First-principles data

r2SCAN+rVV10 run on HfSi2N4 (R-3) finished: average volume per atom = 11.9 A^3/atom
DFT-r2SCAN run on BaTi2Se5 (R3m) finished: magnetic moment per atom = 0.00 Bohr magnetons per atom
DFT-r2SCAN run on Si4C3NF (Pnma) finished: magnetic moment per atom = 0.00 Bohr magnetons per atom
DFT-HSE06 run on V2O5 (Cm) finished: theoretical direct gap Eg^dir = 1.94 eV [measured: V2O5 (Pmmn): smallest direct gap 2.3 eV (powder, diffuse reflectance)]
r2SCAN+rVV10 run on BeSi2Sb2 (Pmma) finished: formation enthalpy = 0.05 eV per atom
r2SCAN+DMFT at 600 K with a fixed double counting run on Mn3Ru (Immm), double counting: fixed, bands: r2scan, kelvin: 600 finished: spectral weight on magnetic ions normalised to the total at the poorer edge of the DMFT energy gap, assigned 0 if there is no gap or a broad band sets it = 0.00 %
r2SCAN+rVV10 run on BaSb2O6 (P-31m) finished: shear elastic modulus = 44 GPa, E-modulus = 116 GPa
r2SCAN+U run on Mn2MoO6 (P42/mnm) finished: formation enthalpy = -1.95 eV per atom
r2SCAN+U run on Fe4Sc2O9 (R-3c) finished: density ρ = 4.60 g/cm^3, formation energy ΔEcp relative to the most competing phases = 52 meV per atom
r2SCAN+U run on Cu2CoScO5 (Cc) finished: magnetic moment per atom = 0.00 Bohr magnetons per atom
DFT-r2SCAN run on MnFe3B2 (Amm2) finished: magnetic moment per atom = 1.56 Bohr magnetons per atom
DFT-HSE06 run on Rb7LiGe6Si2 (Pa-3) finished: theoretical energy band gap = 1.89 eV